tetragonal intermetallic FePtNiCu in I-4m2; DFT (LDA); net spin moment 0.95 Bohr magnetons per atom
CrIr3 in Pm-3m; hybrid DFT (HSE06); net spin moment 0.38 Bohr magnetons per atom
Zn2VS4 in I-4; DFT-PBEsol; net spin moment 0.14 Bohr magnetons per atom
orthorhombic GaAlNi2Pd2Pt2 in Pmmm, 1/1 SL; HISS; net spin moment 0.23 Bohr magnetons per atom
tetragonal intermetallic SrMgCoGa2 in P4/mmm; WC (remark: doubtful); net spin moment 0.00 Bohr magnetons per atom
Co4Ni4N in Pmm2, 2 + 2 superlattice; SOGGA; net spin moment 0.81 Bohr magnetons per atom
tetragonal intermetallic Mg2Cd2CoCu3 in P4mm, 1/1 SL; hybrid DFT (HSE06); net spin moment 0.21 Bohr magnetons per atom
WPtRhCo in Ama2, 1 + 1 superlattice; DFT-PBEsol; net spin moment 0.10 Bohr magnetons per atom
cubic intermetallic MnCo2Sn in Fm-3m; DFT-PBEsol; net spin moment 1.25 Bohr magnetons per atom; vs measured: saturation moment per atom 1.27 μB (saturation magnetisation)
trigonal MnAsTe2 in P-3m1, 3/3 SL; DFT (r2SCAN); net spin moment 1.06 Bohr magnetons per atom
Fe3Ge in Fm-3m; DFT (r2SCAN); net spin moment 1.69 Bohr magnetons per atom; vs measured: saturation moment per atom 1.323 μB (saturation magnetisation)
BaCrNiAs2 in I-4m2; DFT-PBEsol; net spin moment 0.38 Bohr magnetons per atom
cubic intermetallic Ti2FeIr in Fm-3m; PBEsol+SOC; net spin moment 0.19 Bohr magnetons per atom
MnIr2Co in P4/mmm; DFT-PBEsol; net spin moment 0.48 Bohr magnetons per atom
cubic La2AlFeO6 (lanthanum aluminum iron oxide) in Fm-3m, 1/1 SL; DFT-PBEsol (remark: doubtful: the run may have ended in a false, metastable or unconverged electronic or spin state); net spin moment 0.34 Bohr magnetons per atom
orthorhombic intermetallic Mn4Fe2AlGa in Pmmm, 2/2 SL; vdW-DF; net spin moment 1.40 Bohr magnetons per atom
monoclinic U2SbAsSe2 in P2_1/m, 2/2 SL; BEEF-vdW; net spin moment 0.86 Bohr magnetons per atom
rhombohedral intermetallic Cu3Ni3Li2 in R-3m, 2/2 SL; DFT-PBEsol; net spin moment 0.09 Bohr magnetons per atom
wolframite-type manganese molybdate; AK13; net spin moment 0.83 Bohr magnetons per atom
hexagonal Sc2Co3Ir3B4 (scandium cobalt iridium boride) in P6/mmm, 1/1 SL; DFT-PBEsol; net spin moment 0.05 Bohr magnetons per atom
cubic intermetallic NbCo4Cu in F-43m; SCAN; net spin moment 0.92 Bohr magnetons per atom
tetragonal intermetallic V2Fe in I4/mmm; DFT (r2SCAN) (remark: doubtful); net spin moment 0.09 Bohr magnetons per atom
monoclinic KRbEu2O4 (potassium rubidium europium oxide) in P2/m, 1/1 SL; DFT (r2SCAN); net spin moment 1.50 Bohr magnetons per atom
hexagonal intermetallic NpAlGa in P6/mmm, 2/2 SL; DFT (LDA); net spin moment 1.06 Bohr magnetons per atom
anti-ThCr2Si2-type BiGd2O2; optB88-vdW+U; net spin moment 2.80 Bohr magnetons per atom
cubic intermetallic FeCo2Zn in Fm-3m; DFT (r2SCAN); net spin moment 1.38 Bohr magnetons per atom
orthorhombic intermetallic Sc6Ru4FeCo in Pmmm, 1/1 SL; DFT (r2SCAN); net spin moment 0.21 Bohr magnetons per atom
cubic intermetallic HfFe2Al in Fm-3m; DFT (r2SCAN); net spin moment 0.24 Bohr magnetons per atom
tetragonal Li2Eu2Te2HF in P-4m2, 1/1 SL; LDA (VWN); net spin moment 1.75 Bohr magnetons per atom
rock-salt manganese(II) selenide; HISS (remark: not the ground state); net spin moment 2.50 Bohr magnetons per atom
orthorhombic Na2ZnFeF6 (sodium zinc iron fluoride) in Amm2, 2/2 SL; hybrid DFT (HSE06); net spin moment 0.40 Bohr magnetons per atom
tetragonal intermetallic FeCo2Pt2Pd3 in P4/nmm, 2/2 SL; DFT-PBEsol; net spin moment 0.99 Bohr magnetons per atom